Simulation summary

SiGe (space group P63mc) was studied in DFT (r2SCAN), where its cell parameter a equals 3.906 angstrom and its c equals 19.37 angstrom. Within DFT (PBEsol), a neutral Lu-site vacancy (next to 6 Se) in cubic Lu₄Se₃S (space group Pm3̄m, #221) (calculated in a cell of 32 atoms) is found to have a mean density of states in a window of roughly ±0.4 eV centred on EF of 0.416 states/eV per atom. A neutral Tl antisite on the Ac site in monoclinic AcYTl₂Se₄ (space group P2/m, #10) (calculated in a cell of 32 atoms) was studied in DD-PBE0, where its computed largest spacing between adjacent energy levels near the Fermi level equals 1.320 eV and its computed gap between the highest occupied and lowest unoccupied levels equals 0.443 eV. Within DFT (r2SCAN), a neutral N-site vacancy (site 1 of 2) in rhombohedral Hf₃NbMo₂N₆ (space group R3, #146) (calculated in a cell of 48 atoms) is found to have an average outward displacement of the defect's nearest neighbors of 0.044 angstrom and a largest displacement of a host atom of 0.105 angstrom. Within r2SCAN-L, a W-for-Sc substitution (3-fold site) in hexagonal Sc₃C₂Sb (space group P6₃/mmc, #194) (1 out of 18) (remark: doubtful: the cells may differ in a second way, such as a distortion that only some of them made, so their differences needn't come from the stated change) is found to have a mean density of states in a window of roughly ±0.4 eV centred on EF of 0.345 states/eV per atom. Within HISS, the (110) surface of ZrMoO4 (space group I41/amd) (5.3 Å film) is found to have a computed energy gap of 3.33 eV. monoclinic La₂HFCl₄ (space group C2/m, #12) was studied in PBEsol+D3(BJ) (remark: doubtful), where its orientationally averaged effective hole mass (harmonic average) equals 4.164 m_e. HfZn8 (space group I4/mmm) was studied in DFT (r2SCAN), where its atomic volume equals 15.0 Å3/atom. tetragonal YbPb (space group P4/mmm, #123) was studied in PET-OMat-S (machine-learned potential), where its formation enthalpy equals -0.38 eV atom⁻¹. As measured, YbPb (P4/mmm) has a formation enthalpy of -130 kJ/mol (300 K, direct synthesis calorimetry). Within DFT (PBEsol), the (100) surface of FeIr2Ni (space group I-4m2) (5.5 Å film) is found to have a net magnetic moment μ of 0.78 Bohr magnetons per atom. A neutral Se-site vacancy (site 4 of 4) in monoclinic Sn₃Ge₅Se₅Te₃ (space group Cm, #8) (calculated in a cell of 32 atoms) was studied in r2SCAN+rVV10, where its average outward displacement of the defect's nearest neighbors equals -0.106 angstrom and its largest displacement of a host atom equals 1.006 angstrom. The (110) surface of LiZrPtGa (space group F-43m) (11.1 Å film) was studied in BEEF-vdW (remark: doubtful: it includes the strain energy of another functional's geometry), where its surface energy equals 1.65 J m-2.